(10-11) Ta2VN3 surface in P-62m, #189, 9.6 Å film
functional: PBEsol
WF: 3.91 eV

vysotskite (PdS), Se_{S}, 1 in 16
functional: PBE
unit-cell parameter a: 6.541 Å
c-axis lattice parameter: 6.699 Å
avg. dopant–NN distance (4 neighbors): 2.451 Å
per-atom volume change ΔV/V0: 0.917 %

GaS in R-3m, #166, two-dimensional (2D) nanosheet, 2 layers
functional: LDA
cleavage energy Ecl: 0.14 J/m2

Cu2In2SSe3 in C2, #5
functional: PET-MAD-S 1.6 (machine-learned potential)
polycrystalline shear modulus in the Voigt-Reuss-Hill approximation: 21.87 GPa
Young's modulus E in the Hill approximation: 58.54 GPa
Poisson's ratio from the Hill-averaged bulk and shear moduli: 0.339

half-Heusler ScNiSb
functional: PBEsol
calculated largest Eg near the Fermi energy: 0.278 eV
calculated energy separation between the highest filled and lowest empty states: 0.278 eV
lab value: band gap = 0.38 eV (Arrhenius fit of resistivity)

(11-20) In2PSb surface in P3m1, #156, 8.9 Å film
functional: PET-OMat-S+D3(BJ) (machine-learned potential)
surface energy σ: 0.49 J/m2

Ga3Al2BP6 in Cm, #8
functional: PBE
volume per atom: 19.1 Å³/atom

tetragonal FeTe in P4/nmm, sheet, 3 layers
functional: r2SCAN+rVV10
WF: 4.84 eV
lab value: FeTe (P4/nmm): work function = 4.43 eV (film, 10 layers, (001) face, UPS)

AlIn3Se4 in P1, #1, two-dimensional (2D) nanosheet, 4 layers
functional: rVV10
remark: doubtful
electron affinity χ: 4.40 eV

(010) Hf2Zr3C2N3 surface in Immm, #71, 6.8 Å film
functional: PET-OMAD-S (machine-learned potential)
surface energy σ: 1.64 J/m2

MgZn4Te5 in R3m, #160
functional: PBEsol
ΔEf: -0.47 eV per atom

MgIn2Sb in Cm, (010) surface, 8.2 Å film
functional: PBEsol
calculated Eg: 0.00 eV

YSc3AlN5 in R3m, #160, V_{N}^{0} (site 3 of 5), 30-atom cell
functional: PBE
average outward breathing displacement of the defect's nearest neighbours: 0.113 Å
maximum host-atom displacement Δr_max: 0.136 Å

TaWSe4 in C2/m
functional: PBE+D3(BJ)
remark: doubtful
density of states within about 0.4 eV of the Fermi energy: 0.450 states/eV per atom

Si2CGe in R3m, #160
functional: PET-OMat-S (machine-learned potential)
volume per atom: 16.1 Å³/atom

(110) zircon-type YVO4 surface, 10.1 Å film
functional: LDA+U
electron affinity χ: 4.79 eV

(110) Hf3TiC2N2 surface in P4mm, #99, 4.5 Å film
functional: vdW-DF-C09
density of states within about 0.2 eV of the Fermi energy: 0.310 states/eV per atom

(100) InGa4P5 surface in Imm2, #44, 5.9 Å film
functional: HSE06@PBE
calculated Eg: 1.19 eV

(001) Ni3Sn4 surface in C2/m, #12, 10.0 Å film
functional: SevenNet-0 (machine-learned potential)
surface energy σ: 0.61 J/m2

SnCuO2 in P4mm, #99, two-dimensional (2D) nanosheet, 1 layer
functional: LDA
remark: doubtful
WF: 5.25 eV

(100) rutile VO2 surface in P42/mnm, #136, 4.6 Å film
functional: PBE
WF: 5.53 eV
lab value: VO2 (P21/c): work function = 4.81 eV

(100) Cu2TlTe2 surface in I4/mmm, #139, 5.9 Å film
functional: PBEsol
calculated Eg: 0.00 eV

α-cristobalite GeO2
functional: SevenNet-l3i5+D3(BJ) (machine-learned potential)
volume per atom: 14.6 Å³/atom
lab value: GeO2 (P42/mnm): volume = 9.26 Å³/atom (diffraction)

Cu3SbSe4 in I-42m, #121
functional: r²SCAN
unit-cell parameter a: 5.663 Å
c-axis lattice parameter: 11.29 Å
lab value: a = 5.654 Å